- Mo<sub>2</sub>Ru<sub>3</sub> (P-3m1), at 2.5 GPa: PBE density of states within about 0.2 eV of the Fermi level 0.979 states/eV per atom
- IrCuAl<sub>6</sub> (P-6m2), at 7.5 GPa: revTPSS density of states within about 0.2 eV of the Fermi level 0.313 states/eV per atom
- Pb<sub>3</sub>CGe<sub>2</sub> (P3m1): r2SCAN+SOC density of states within about 0.2 eV of the Fermi level 0.192 states/eV per atom
- CoNiAl3 (R3m), -3% biaxial strain in the (0001) plane, other dimensions held: PBEsol density of states within about 0.2 eV of the Fermi level 0.879 states/eV per atom, spin polarisation near the Fermi level -44.06 %, largest spin moment on one atom 1.032 μB, energy relative to the unstrained cell 21.66 meV/atom, mean in-plane stress, positive in tension -9.406 GPa
- Ta<sub>6</sub>CN<sub>2</sub> (P312): PBE density of states within about 0.2 eV of the Fermi level 0.294 states/eV per atom
- hexagonal close-packed Ru, +1% biaxial strain in the (0001) plane, other dimensions held: LDA density of states within about 0.2 eV of the Fermi level 0.782 states/eV per atom, mean Fermi velocity 6.874 10⁵ m/s
- AlB2-type NbB2 (P6/mmm), +1.5% uniaxial strain along [1-100], other dimensions held: PBE density of states within about 0.2 eV of the Fermi level 0.343 states/eV per atom, mean Fermi velocity 8.046 10⁵ m/s, energy relative to the unstrained cell 3.840 meV/atom, uniaxial stress, positive in tension 8.459 GPa
- IrCo (R-3m), -2.25% biaxial strain in the (0001) plane: PW91 (remark: not the ground state) density of states within about 0.2 eV of the Fermi level 1.448 states/eV per atom, mean Fermi velocity 3.808 10⁵ m/s, spin polarisation near the Fermi level -1.03 %, largest spin moment on one atom 1.263 μB
- PtSi (Fm-3m), at 12 GPa: PBE density of states within about 0.2 eV of the Fermi level 0.399 states/eV per atom, mean Fermi velocity 9.811 10⁵ m/s, enthalpy relative to the Pnma structure 387.6 meV/atom
- SbTaBi2I2 (P-6m2): LAK density of states within about 0.2 eV of the Fermi level 0.564 states/eV per atom
- LuY (R-3m): LDA (VWN) density of states within about 0.2 eV of the Fermi level 1.379 states/eV per atom, mean Fermi velocity 3.389 10⁵ m/s
- CdSiBi<sub>2</sub> (P3m1): LDA density of states within about 0.2 eV of the Fermi level 0.463 states/eV per atom, mean Fermi velocity 4.314 10⁵ m/s
- HfTiSi<sub>2</sub> (Cmmm): optB86b-vdW density of states within about 0.2 eV of the Fermi level 0.507 states/eV per atom
- NiCuAl<sub>2</sub> (Cm): RPBE density of states within about 0.2 eV of the Fermi level 0.237 states/eV per atom, mean Fermi velocity 8.093 10⁵ m/s
- A15 V<sub>3</sub>Au: LDA density of states within about 0.2 eV of the Fermi level 1.823 states/eV per atom
- Hf<sub>2</sub>S<sub>2</sub>SeTe (P3m1): rev-vdW-DF2 density of states within about 0.2 eV of the Fermi level 0.350 states/eV per atom
- FeGeSi (Ima2), +5.4% shear strain between [001] and [100]: PBEsol density of states within about 0.2 eV of the Fermi level 0.413 states/eV per atom, spin polarisation near the Fermi level -23.88 %, largest spin moment on one atom 1.269 μB
- NbW<sub>2</sub>C<sub>2</sub>N (P3m1), +3% biaxial strain in the (0001) plane, other dimensions held: LDA density of states within about 0.2 eV of the Fermi level 0.250 states/eV per atom, energy relative to the unstrained cell 50.13 meV/atom, mean in-plane stress, positive in tension 24.42 GPa
- HfNb<sub>3</sub>N<sub>4</sub> (P-6m2): PBEsol density of states within about 0.2 eV of the Fermi level 0.189 states/eV per atom
- IrWO<sub>5</sub> (Amm2), +1.6% biaxial strain in the (001) plane, other dimensions held: PBE density of states within about 0.2 eV of the Fermi level 0.296 states/eV per atom, largest spin moment on one atom 0.000 μB, energy relative to the unstrained cell 11.24 meV/atom, mean in-plane stress, positive in tension 8.481 GPa
- Ti<sub>2</sub>SeS (Pmm2): GFN1-xTB (tight binding) density of states within about 0.2 eV of the Fermi level 3.092 states/eV per atom, mean Fermi velocity 0.387 10⁵ m/s
- GeScInSe4 (I-4m2), +3% biaxial strain in the (001) plane: LDA density of states within about 0.2 eV of the Fermi level 0.230 states/eV per atom
- TaMoSi<sub>2</sub> (R-3m): MS2 density of states within about 0.2 eV of the Fermi level 0.876 states/eV per atom, mean Fermi velocity 3.757 10⁵ m/s
- TiV<sub>2</sub> (Fd-3m): r²SCAN density of states within about 0.2 eV of the Fermi level 2.712 states/eV per atom
- Ni (Fm-3m): PBEsol density of states within about 0.2 eV of the Fermi level 1.697 states/eV per atom, mean Fermi velocity 2.817 10⁵ m/s, spin polarisation near the Fermi level -79.04 %, largest spin moment on one atom 0.695 μB [measured: ordered moment 0.6 μB (for Ni, reduced to saturation at 0 K)]
- In<sub>2</sub>GaP<sub>2</sub>Bi (P3m1), -1.5% biaxial strain in the (0001) plane: PBEsol+D3(BJ) density of states within about 0.2 eV of the Fermi level 0.044 states/eV per atom
- NaGaSeTe, nanosheet, on the lattice of InGaSeTe: revPBE density of states within about 0.2 eV of the Fermi level 1.090 states/eV per atom
- TiNb<sub>4</sub>CN<sub>4</sub> (C2/m), +3% uniaxial strain along [100]: r²SCAN density of states within about 0.2 eV of the Fermi level 0.405 states/eV per atom, energy relative to the unstrained cell 9.320 meV/atom, uniaxial stress, positive in tension 9.365 GPa
- SiC (Pm): WC density of states within about 0.2 eV of the Fermi level 0.207 states/eV per atom
- Ti<sub>3</sub>VC<sub>2</sub>N<sub>2</sub> (R3m), -4.5% biaxial strain in the (0001) plane, other dimensions held: r²SCAN density of states within about 0.2 eV of the Fermi level 0.364 states/eV per atom, energy relative to the unstrained cell 95.49 meV/atom, mean in-plane stress, positive in tension -38.69 GPa
- rock-salt ZrN (Fm-3m): WC density of states within about 0.2 eV of the Fermi level 0.328 states/eV per atom, mean Fermi velocity 10.38 10⁵ m/s
- FeCo3 (Pm-3m): WC density of states within about 0.2 eV of the Fermi level 1.065 states/eV per atom, spin polarisation near the Fermi level -63.51 %, largest spin moment on one atom 2.599 μB